Crystal, Symmetry, System, Functional, Calculated bandgap [eV], lab value
LaRh4Sn6, I-42m, "(001) surface, 4.8 Å film", HSEsol, 0.00, -
Sr2AuN, P21/m, "(010) surface, 7.8 Å film", DFT-r2SCAN, 0.18, -
BaBi3, Pm-3m, "(311)-oriented surface, t_film = 9.1 Å", HSE12s, 0.00, -
ordered Sn0.5Ge0.5S0.25Se0.75, Cm, -, DFT-HSE06, 0.44, -
Pt7Ag4, C2/m, -, DFT-PBEsol, 0.00, -
cubic BaSnO3, Pm-3m, -, WC, 0.43, band gap 3.1 eV (perovskite)
NbSn3S8, P2/m, "two-dimensional crystal, 2L", HSE06+D3(BJ), 0.00, -
Zr2RuPd, P4/mmm, "(110)-oriented surface, t_film = 6.8 Å", DFT-HSE06, 0.00, -
ZrCoC, P-62m, "(10-10)-oriented surface, t_film = 15.4 Å", PBEsol+DMFT, 0.00, -
MgMnRhPt, -, "(110)-oriented film, roughly 9 Å in thickness, outermost Mg sites occupied by Cd", DFT-HSE06, 0.00, -
Ca3Pd2Sn3, C2/m, -, DFT-HSE06, 0.00, -
MoVS3Se, Cm, "two-dimensional crystal, 2L", HSE06+D3(BJ), 0.00, -
Sr2CuO2Br, R-3m, -, SG4, 2.28, -
PtSbSe, Pmn21, "(110)-oriented surface, t_film = 9.6 Å", DFT-HSE06, 0.00, -
Ta2VFe, Fm-3m, "(110)-oriented surface, t_film = 8.7 Å", MS0, 0.00, -
ordered Sc0.6In0.2Ga0.2N, Imm2, "(010)-oriented surface, t_film = 6.8 Å", MS0, 1.33, -
Ag8Zn2Ga, C2/m, -, DFT (LDA), 0.00, -
wulfenite (PbMoO4), I41/a, -, DFT-HSE06, 3.96, -
Sb2S3, P21/c, "two-dimensional crystal, 2L", HISS, 2.94, "bulk Sb2S3 (orthorhombic stibnite, Pnma): band gap 1.7 eV (single crystal, optical absorption)"
TaNbSi, -, "(110)-oriented film, thickness ≈ 9 Å, indexed as {112} in the underlying tetragonal cell", DFT-HSE06, 0.00, -
Na3Ba3AsSb2, -, "(10-10)-oriented film, film thickness ~7 Å, plane indexed on the ordered lattice, Sr replacing the outermost Ba atoms", HSE12, 0.70, -
ScPt3Al2, P63/mmc, "(10-10)-oriented surface, t_film = 7.4 Å", HSE12s, 0.00, -
MgInAsSe, R3m, -, CAM-B3LYP, 3.73, -
YAgS2, P3m1, -, r2SCANh, 3.21, -